{"compound": "ordered InSe0.5S0.5", "space_group": "P3m1", "method": "LDA", "calculated E_g (direct) [eV]": 0.377}
{"compound": "8H-ZnS", "space_group": "P63mc", "system": "+1.5% uniaxial strain along [0001]", "method": "HSE06@PBE", "calculated E_g (direct) [eV]": 3.092, "measured": "unstrained ZnS (8H, P63mc): band gap = 3.83 eV"}
{"compound": "Li2BaSi4", "space_group": "Ima2", "method": "HSE03", "calculated E_g (direct) [eV]": 1.325}
{"compound": "potassium bismuth oxide KBiO2", "space_group": "P4mm", "method": "HSE06", "calculated E_g (direct) [eV]": 1.925}
{"compound": "InGa2N3", "space_group": "Cmc21", "method": "GLLB-SC", "calculated E_g (direct) [eV]": 2.049}
{"compound": "ordered W0.5Mo0.5O3", "space_group": "Pmm2", "system": "-0.75% strain applied along the [001] axis", "method": "LDA", "remark": "doubtful: the gap is so narrow that the bands may be crossed or inverted", "calculated E_g (direct) [eV]": 0.297}
{"compound": "barium titanium tin oxide Ba2TiSnO6", "space_group": "P4/mmm", "system": "+1.5% strain applied along the [110] axis", "method": "LAK", "calculated E_g (direct) [eV]": 2.506}
{"compound": "indium gallium aluminum nitride In3Ga4AlN8", "space_group": "Pm", "method": "HSE06+D3(BJ)-ATM", "calculated E_g (direct) [eV]": 1.702}
{"compound": "anatase TiO2", "method": "r2SCANh", "calculated E_g (direct) [eV]": 3.729, "measured": "smallest direct gap = 3.5 eV (anatase)"}
{"compound": "kyanite (Al2SiO5)", "space_group": "P-1", "method": "HSE06@PBE", "calculated E_g (direct) [eV]": 7.852, "measured": "band gap = 9.4 eV (kyanite, 300 K, normal-incidence specular reflectance)"}
{"compound": "WMoSe3Te", "space_group": "P3m1", "system": "-0.75% strain applied along the [11-20] axis", "method": "rev-vdW-DF2", "calculated E_g (direct) [eV]": 0.935}
{"compound": "ordered CdSe0.25Te0.75", "space_group": "R3m", "system": "ε_biax = +3% in the (10-10) plane", "method": "PBE0", "calculated E_g (direct) [eV]": 1.367}
{"compound": "tetragonal BaTiO3", "space_group": "P4mm", "system": "+1.2% biaxial strain in the (110) plane", "method": "HSE06", "calculated E_g (direct) [eV]": 3.781, "measured": "unstrained BaTiO3 (tetragonal, P4mm): smallest direct gap = 3.05 eV (single crystal, 298 K, from k^2 extrapolation, optical absorption edge)"}
{"compound": "lanthanum tantalum oxide LaTaO4", "space_group": "P-4m2", "method": "GW (G0W0 from PBE)", "calculated E_g (direct) [eV]": 3.634}
{"compound": "lead zirconium tin oxide Pb2ZrSnO6", "space_group": "Amm2", "system": "ε_biax = -2.25% in the (100) plane", "method": "r2SCAN", "calculated E_g (direct) [eV]": 2.719}
{"compound": "scandium lead bismuth oxide ScPb2BiO6", "space_group": "Imm2", "method": "r2SCAN", "calculated E_g (direct) [eV]": 1.901}
{"compound": "B3N2As", "space_group": "Cm", "method": "LDA", "calculated E_g (direct) [eV]": 1.341}
{"compound": "bismuth vanadium oxide BiVO4", "space_group": "P4/nbm", "system": "ε_biax = -1% in the (001) plane", "method": "HSE06", "calculated E_g (direct) [eV]": 2.307}
{"compound": "cubic LaAlO3", "method": "HSE06", "calculated E_g (direct) [eV]": 5.051, "measured": "LaAlO3 (R-3c): band gap = 5.6 eV (single crystal, optical measurement)"}
{"compound": "MgCdSe2", "space_group": "P3m1", "method": "r2SCAN0", "calculated E_g (direct) [eV]": 3.353}
{"compound": "indium gallium oxide InGaO3", "space_group": "Cm", "system": "+1.5% strain applied along the [010] axis", "method": "HSE06@PBE", "calculated E_g (direct) [eV]": 2.851, "measured": "unstrained InGaO3 (β-Ga2O3 type, C2/m): band gap = 3.3 eV (approximate)"}
{"compound": "PbSiC2", "space_group": "P3m1", "system": "-1.5% biaxial strain in the (10-10) plane", "method": "GW (G0W0 from PBE)", "calculated E_g (direct) [eV]": 1.308}
{"compound": "PbSi4C5", "space_group": "R3m", "system": "+2.4% biaxial strain in the (0001) plane", "method": "PBE", "calculated E_g (direct) [eV]": 1.300}
{"compound": "rubidium lithium tantalum oxide RbLiTa2O6", "space_group": "R32", "method": "HSE06", "calculated E_g (direct) [eV]": 3.682}
{"compound": "cadmium tin oxide Cd2SnO4", "space_group": "Pbam", "method": "PBEsol", "calculated E_g (direct) [eV]": 0.341}
{"compound": "CsCaBr3", "space_group": "P63/mmc", "method": "PBEsol", "calculated E_g (direct) [eV]": 4.098}
{"compound": "scandium gallium aluminum oxide Sc2GaAlO6", "space_group": "Cm", "method": "r2SCAN+D3(BJ)-ATM", "calculated E_g (direct) [eV]": 3.457}
{"compound": "Cs6O2BrI", "space_group": "P4/mmm", "method": "PBEsol", "calculated E_g (direct) [eV]": 0.333}
{"compound": "ordered Hf0.5Ti0.5O2", "space_group": "P21", "system": "+3% strain applied along the [001] axis", "method": "PBE0", "calculated E_g (direct) [eV]": 4.977}
{"compound": "NaAuRe2O8", "space_group": "I-4", "method": "HSE06", "calculated E_g (direct) [eV]": 2.582}
{"compound": "barium tin zirconium oxide BaSnZr2O6", "space_group": "Pmm2", "system": "ε_biax = -2.4% in the (010) plane", "method": "HSE06@PBE", "calculated E_g (direct) [eV]": 4.099}
{"compound": "InF3", "space_group": "R-3c", "method": "GW (G0W0 from PBE)", "calculated E_g (direct) [eV]": 7.211, "measured": "band gap = 8.2 eV"}